Calculated properties

compound, space group, system, functional, result, measured
ZnGa6SiN8, P-42m, -, r2SCAN+D3(BJ)-ATM, calculated Eg^dir 2.169 eV, -
CsKCa2P2, P4mm, -, DD-r2SCANH, calculated Eg^dir 2.964 eV, -
rutile SnO2, -, under biaxial strain of -2% in the (110) plane, RS-DDH, calculated Eg^dir 3.764 eV, "unstrained SnO2 (P42/mnm): band gap = 3.6 eV (300 K, optical)"
BN, F-43m, +0.75% shear strain between [110] and [001], HSE06, calculated Eg^dir 10.39 eV, "BN (hexagonal (h-BN), P63/mmc): smallest direct gap = 6.4 eV (film, 300 K, photocurrent spectroscopy)"
BeTe, "P4_2/mnm, no. 136", pressurized to 4 GPa, HSE06, calculated Eg^dir 2.769 eV, BeTe (F-43m) at ambient pressure: smallest direct gap = 4.1 eV (298 K)
Na2SiSeO6, "R3, no. 146", "+2.25% equibiaxial strain in (11-20), other strain components zero", HSE06, "calculated Eg^dir 4.964 eV; strain energy 7.307 meV atom⁻¹; average in-plane normal stress (+ tensile, − compressive) 5.098 GPa", -
TlGeI3, "R-3, no. 148", cell parameters taken from TlSnI3, HSE06, calculated Eg^dir 3.465 eV, -
TlNbO4, "Pnc2, no. 30", cell parameters taken from InNbO4, DD-RSH-CAM, calculated Eg^dir 4.604 eV, -
Cu2InGaO4, Pmma, -, r2SCANh, calculated Eg^dir 1.731 eV, -
Zr3S4Se2, P3m1, -, evGW0@PBEsol, calculated Eg^dir 2.174 eV, -
ZnSb2S, "R3m, no. 160", -, HISS+SOC, calculated Eg^dir 1.691 eV, -
Al4N3P, "P-43m, no. 215", -, N12-SX, calculated Eg^dir 0.683 eV, -
SiO2, "P2_1, no. 4", pressurized to 16 GPa, SCAN+rVV10, calculated Eg^dir 6.772 eV, "SiO2 (P42/mnm) at ambient pressure: optical gap = 8.75 eV (single crystal, 290 K, optical absorption threshold)"
GeZr4S3Se7, "P3m1, no. 156", -, HSE12s, calculated Eg^dir 1.111 eV, -
ZnN6, P21/c, "+1.5% uniaxial strain along [010], other dimensions held", HSE06+D3(BJ), calculated Eg^dir 5.383 eV, -
Rb2Na2HfTe4, C222, on the lattice of Cs2Na2HfTe4, evGW0@r2SCAN, calculated Eg^dir 3.920 eV, -
montroydite (HgO), Pnma, -1% biaxial strain in the (001) plane, LDA (VWN), calculated Eg^dir 1.620 eV, -
SrTiF6, "R-3m, no. 166", -, r2SCAN0, calculated Eg^dir 7.873 eV, -
GaCl3, "P-1, no. 2", -, evGW@r2SCAN, calculated Eg^dir 8.309 eV, -
Pb2Sn2SeTe3, "R3m, no. 160", "+1% equibiaxial strain in (0001), other strain components zero", HSE06, "calculated Eg^dir 0.741 eV; strain energy 1.863 meV atom⁻¹; average in-plane normal stress (+ tensile, − compressive) 0.916 GPa", -
InAl4P4Sb, "R3m, no. 160", -, HSE06, calculated Eg^dir 1.416 eV, -
HP1-SiS2, "P2_1/c, no. 14", under uniaxial strain of +0.8% in the [010] direction, LDA, calculated Eg^dir 2.812 eV, -
orthorhombic MoO3, -, -, HSE06, calculated Eg^dir 4.232 eV, "MoO3 (orthorhombic alpha-MoO3, Pnma): smallest direct gap = 3.2 eV (nanostructure, diffuse reflectance spectroscopy)"
ZrSn2S5Se, "P3m1, no. 156", under biaxial strain of +0.8% in the (0001) plane, rVV10, calculated Eg^dir 1.112 eV, -
AlAs, "P4_2/mnm, no. 136", under uniaxial strain of -1.2% in the [110] direction, M11, calculated Eg^dir 6.403 eV, unstrained AlAs (F-43m): smallest direct gap = 3.13 eV (Gamma-Gamma)
CuAlSe2, "P-4m2, no. 115", cell parameters taken from CuAlS2, N12-SX, calculated Eg^dir 2.629 eV, "unstrained CuAlSe2 (chalcopyrite, I-42d): band gap = 2.7 eV (298 K)"
ZnCd4S2Se3, "Imm2, no. 44", -, HSE06, calculated Eg^dir 1.759 eV, -
NaAlAsH, P63mc, -, vdW-DF-cx, calculated Eg^dir 2.442 eV, -
Janus SnSSe, P3m1, +1% uniaxial strain along [11-20], HSE06+D3(BJ), calculated Eg^dir 2.187 eV, -
YAgSSe, "Cmm2, no. 35", "under uniaxial strain of +2.25% in the [010] direction, other dimensions fixed", HSE06, calculated Eg^dir 1.855 eV, -
Sn2Sb2STe4, P-3m1, -, HSE06, calculated Eg^dir 0.353 eV; hole eff. mass (directional harmonic avg.) 0.093 m_0, -
NaAu3HfTe4, P-43m, -, HSE06, calculated Eg^dir 1.646 eV, -